{"formula": "tetragonal CrMnAl2", "sg": "#123", "xc": "GGA-PBEsol", "volume per atom [Å3/atom]": 13}
{"formula": "Mo8Ru", "sg": "I4/mmm", "xc": "optB88-vdW", "remark": "doubtful: it includes the strain energy of another functional's geometry", "heat of formation [eV/atom]": 0.1}
{"formula": "trigonal ZnMnF6", "sg": "#149", "experimental value": "ZnMnF6 (phase not stated): saturation moment per atom = 0.359 μB (4.2 K)", "xc": "HSE", "total magnetic moment per atom [μ_B/atom]": 0.4}
{"formula": "Pb2MgZnTe4", "sg": "Pm", "xc": "GGA-PBEsol", "effective mass of electrons [m₀]": 0.46}
{"formula": "triclinic Sc2IrNi2Pt", "sg": "#1", "xc": "HSE12s", "remark": "doubtful: it includes the strain energy of another functional's geometry", "relative energy vs. C2/m ordering [meV/atom]": 27.02}
{"formula": "carbon dioxide phase III", "xc": "DFT-LDA", "remark": "doubtful: it includes the strain energy of another functional's geometry", "total energy with respect to the P42/mnm structure [meV/atom]": 1.57}
{"formula": "Ti2Cr2C3", "sg": "R3m", "xc": "GGA-PBEsol", "density of states within about 0.2 eV of the Fermi energy [states/eV per atom]": 0.690, "near-E_F spin polarization [%]": 9.99, "largest atomic spin magnetic moment [μB]": 0.231}
{"formula": "MnCoNi6", "sg": "Pmm2", "xc": "SevenNet-l3i5 (machine-learned potential)", "min. optical phonon freq. at Γ (imag. as negative) [1/cm]": 126.7}
{"formula": "delafossite ScCuO2", "sg": "R-3m", "case": "+3% biaxial strain in the (11-20) plane", "experimental value": "unstrained ScCuO2 (delafossite, R-3m): a = 3.22, c = 17.099 Å", "xc": "HSE", "a [Å]": 3.287, "unit-cell parameter c [Å]": 17.62, "mass per unit volume [g/cm³]": 4.356, "average distance from each atom to its closest neighbor [Å]": 1.947, "d_min(O–first shell) [Å]": 1.885, "longest O–X distance (X = first-shell neighbor) [Å]": 1.885}
{"formula": "tetragonal BaCrS2", "sg": "#129", "xc": "PBEsol+DMFT", "largest long-lived d-shell local moment in the paramagnetic state [μB]": 3.736, "largest instantaneous d-electron local moment [μB]": 3.886}
{"formula": "rhombohedral ordered Hf0.75Zr0.25Fe2", "sg": "#160", "xc": "PET-OMat-S (machine-learned potential)", "volume per atom [Å3/atom]": 14}
{"formula": "RbLaSe2", "sg": "R-3m", "experimental value": "volume = 33.60 Å³/atom (153 K, diffraction)", "xc": "GGA-PBEsol", "volume per atom [Å3/atom]": 33}
{"formula": "trigonal Mn2RuC6P6", "sg": "#162", "xc": "WC", "calculated bandgap [eV]": 0.0}
{"formula": "Mg3Cd2ZnSe6", "sg": "P3m1", "xc": "MACE-MPA-0+D3(BJ) (machine-learned potential)", "remark": "without LO-TO splitting", "highest phonon wavenumber at q = 0 (without LO–TO splitting) [1/cm]": 311}
{"formula": "monoclinic Rb2AlGaS4", "sg": "#5", "xc": "TASK", "remark": "doubtful: the cell may not be fully relaxed", "calculated minimum direct band gap [eV]": 4.888}
{"formula": "cubic MoCr4Al", "sg": "#216", "case": "+1.5% uniaxial strain along [110]", "xc": "DFT-LDA", "density of states within about 0.2 eV of the Fermi energy [states/eV per atom]": 0.658}